First-principles data

Within LDA, WSTe [R3m] (+2% biaxial strain in the (0001) plane) (remark: doubtful: the gap is so narrow that the bands may be crossed or inverted) is found to have a theoretical band gap of 0.10 eV.
GaAl2P3 [No. 20] was studied in DD-r2SCANH+SOC, where its theoretical band gap equals 2.50 eV.
Within HSE06, Ca3Bi2Se6 [No. 166] is found to have a theoretical band gap of 1.51 eV.
Rb2Li2SeTe [No. 99] (on the lattice of K2Li2SeTe) was studied in DD-r2SCANH, where its theoretical band gap equals 4.35 eV.
AlTe [Fm-3m] was studied in HSE06, where its theoretical band gap equals 0.00 eV.
Measurements on unstrained CoPt (phase not stated) find a band gap of 0 eV (metallic, no gap). fct CoPt (+1.2% uniaxial strain along [110]) was studied in r2SCAN, where its theoretical band gap equals 0.00 eV.
Ca2RhPt3 [No. 166] was studied in PBEsol+DMFT, where its theoretical band gap equals 0.00 eV.
Within r2SCAN, SrMg2InGe [No. 107] is found to have a theoretical band gap of 0.00 eV.
RbKZn2As2 [P-3m1] (on the lattice of RbKZn2P2) was studied in M06-SX, where its theoretical band gap equals 1.13 eV.
Ga3NPSb [P3m1] (+0.75% shear strain between [0001] and [11-20]) was studied in HSE06, where its theoretical band gap equals 0.00 eV.
Within TASK, BaSrC4 [No. 2] is found to have a theoretical band gap of 3.28 eV.
Experimentally, ZnCN2 (I-42d) has a band gap of 4.32 eV (indirect gap). ZnCN2 [I-42d] was studied in DD-r2SCANH, where its theoretical band gap equals 6.08 eV.
SrPbF6 [R-3m] was studied in HSE06, where its theoretical band gap equals 5.24 eV.
Ag2AlAsS4 [P1] was studied in HLE17, where its theoretical band gap equals 1.75 eV.
Within HSE06, BaCuZnIn [R3m] is found to have a theoretical band gap of 0.00 eV.
Within BEEF-vdW, TiSiC2 [No. 115] (at 6 GPa) is found to have a theoretical band gap of 0.53 eV.
Mo2Ti3Mn [No. 166] was studied in HSE06, where its theoretical band gap equals 0.00 eV.
AgHg2AlTe4 [No. 121] (at 3 GPa) was studied in OFR2, where its theoretical band gap equals 0.53 eV.
Within LDA, Mg2ZnO3 [No. 129] is found to have a theoretical band gap of 2.31 eV.
Hf3S2SeTe3 [No. 146] (-3% biaxial strain in the (0001) plane) was studied in optB88-vdW, where its theoretical band gap equals 0.00 eV.
In experiments on TiO2 (TiO2 (B), C2/m), the band gap is 3.0 eV (n-type). Within r2SCAN, TiO2(B) (+1.5% uniaxial strain along [001]) is found to have a theoretical band gap of 3.17 eV.
Pb2SnZnTe4 [Pm] was studied in r2SCAN, where its theoretical band gap equals 1.04 eV.
MgCdZn3Se5 [No. 44] was studied in PBEsol0, where its theoretical band gap equals 2.84 eV.
NaBTiO4 [I-4] was studied in HSE06, where its theoretical band gap equals 5.96 eV.
B2Cl3I3 [Pm] (at 4.5 GPa) was studied in r2SCANh, where its theoretical band gap equals 3.39 eV.
When unstrained CdAs2 (tetragonal, I4122) is measured, the band gap is 1.0 eV. CdAs2 [No. 98] (-4.5% biaxial strain in the (110) plane, other dimensions held) was studied in HSE06, where its theoretical band gap equals 1.21 eV.
Within WC, Nb8Ag [No. 139] (+1% biaxial strain in the (001) plane) is found to have a theoretical band gap of 0.00 eV.
Experiment gives Ni3V2O8 (Cmce) a band gap of 2.35 eV (Kagome staircase, commensurate antiferromagnetic state, single crystal, 1.6 K, optical absorption). Within r2SCAN, kagome-staircase Ni3V2O8 is found to have a theoretical band gap of 1.71 eV.
Within LDA, Cs2NaTa3O9 [No. 164] is found to have a theoretical band gap of 1.90 eV.
GaBAsSb [No. 156] was studied in WC, where its theoretical band gap equals 0.00 eV.
Within LDA, FeAu7 [No. 225] (remark: not the ground state) is found to have a theoretical band gap of 0.00 eV.
Within BLYP+U, GdCuO2 [No. 194] (at 4.5 GPa) is found to have a theoretical band gap of 3.33 eV.